First-principles data

Compound, Space group, Case, Method, Volume [Å³ per atom], measured
wurtzite GaAs, P63mc, -3% biaxial strain in the (0001) plane, MACE-MPA-0 (machine-learned potential), 22.7, unstrained GaAs (F-43m): volume 22.59 Å³/atom (diffraction)
CoCdO3 (cobalt cadmium oxide), No. 15, -, SevenNet-l3i5 (machine-learned potential), 11.6, -
BaOSZn, No. 63, -, DFT (PBEsol), 19.0, "volume 19.47 Å³/atom (240 K, diffraction)"
CoPtAl5, Cm, -, EAM (force field), 15.1, -